Calculated properties

| formula | symmetry | case | theory | remark | result | measured |
|---|---|---|---|---|---|---|
| AlB2CrO6 | R-3 | temperature: 300 | Boltzmann equation in r2SCAN+U | without scattering by spins | mean lattice thermal conductivity in r2SCAN+U at 300 K 41.4 W/(m K); lattice thermal conductivity in its worst direction at 300 K by the Boltzmann equation in r2SCAN+U 37.20 W/(m K); ratio of the best direction's lattice thermal conductivity to the worst's at 300 K by the Boltzmann equation in r2SCAN+U 1.17 | - |
| MgNiO2 | R-3m | temperature: 300 | Boltzmann equation in r2SCAN+U | without scattering by spins | mean lattice thermal conductivity in r2SCAN+U at 300 K 25.8 W/(m K); lattice thermal conductivity in its worst direction at 300 K by the Boltzmann equation in r2SCAN+U 22.66 W/(m K); ratio of the best direction's lattice thermal conductivity to the worst's at 300 K by the Boltzmann equation in r2SCAN+U 1.21 | - |
| FeMgO12V4 | C2/c | temperature: 300 | Boltzmann equation in r2SCAN+U | without scattering by spins | mean lattice thermal conductivity in r2SCAN+U at 300 K 1.32 W/(m K); lattice thermal conductivity in its worst direction at 300 K by the Boltzmann equation in r2SCAN+U 1.20 W/(m K); ratio of the best direction's lattice thermal conductivity to the worst's at 300 K by the Boltzmann equation in r2SCAN+U 1.17 | - |
| Na2PbNiO4 | P2/c | temperature: 300 | Boltzmann equation in r2SCAN+U | without scattering by spins | mean lattice thermal conductivity in r2SCAN+U at 300 K 4.51 W/(m K); lattice thermal conductivity in its worst direction at 300 K by the Boltzmann equation in r2SCAN+U 3.41 W/(m K); ratio of the best direction's lattice thermal conductivity to the worst's at 300 K by the Boltzmann equation in r2SCAN+U 1.65 | - |
| K2ZnV2O7 | P-421m | temperature: 300 | Boltzmann equation in r2SCAN+U | - | mean lattice thermal conductivity in r2SCAN+U at 300 K 1.00 W/(m K); lattice thermal conductivity in its worst direction at 300 K by the Boltzmann equation in r2SCAN+U 0.64 W/(m K); ratio of the best direction's lattice thermal conductivity to the worst's at 300 K by the Boltzmann equation in r2SCAN+U 1.83; mean width of the phonons, as a share of their frequency, at 300 K by the Boltzmann equation in r2SCAN+U 5.88 %; share of the lattice thermal conductivity that is tunnelling between modes at 300 K by the Boltzmann equation in r2SCAN+U 38.64 % | - |
| orthorhombic lutetium chromite | - | temperature: 300 | Boltzmann equation in r2SCAN+U | without scattering by spins | mean lattice thermal conductivity in r2SCAN+U at 300 K 8.47 W/(m K); lattice thermal conductivity in its worst direction at 300 K by the Boltzmann equation in r2SCAN+U 7.75 W/(m K); ratio of the best direction's lattice thermal conductivity to the worst's at 300 K by the Boltzmann equation in r2SCAN+U 1.18 | - |
| rock-salt nickel monoxide | - | temperature: 300 | Boltzmann equation in r2SCAN+U | without scattering by spins | mean lattice thermal conductivity in r2SCAN+U at 300 K 42.0 W/(m K); lattice thermal conductivity in its worst direction at 300 K by the Boltzmann equation in r2SCAN+U 42.05 W/(m K); ratio of the best direction's lattice thermal conductivity to the worst's at 300 K by the Boltzmann equation in r2SCAN+U 1.00 | thermal conductivity 30 W/(m K) (300 K) |
| KNiO2 | P-1 | temperature: 300 | Boltzmann equation in r2SCAN+U | without scattering by spins | mean lattice thermal conductivity in r2SCAN+U at 300 K 4.72 W/(m K); lattice thermal conductivity in its worst direction at 300 K by the Boltzmann equation in r2SCAN+U 1.64 W/(m K); ratio of the best direction's lattice thermal conductivity to the worst's at 300 K by the Boltzmann equation in r2SCAN+U 5.90 | - |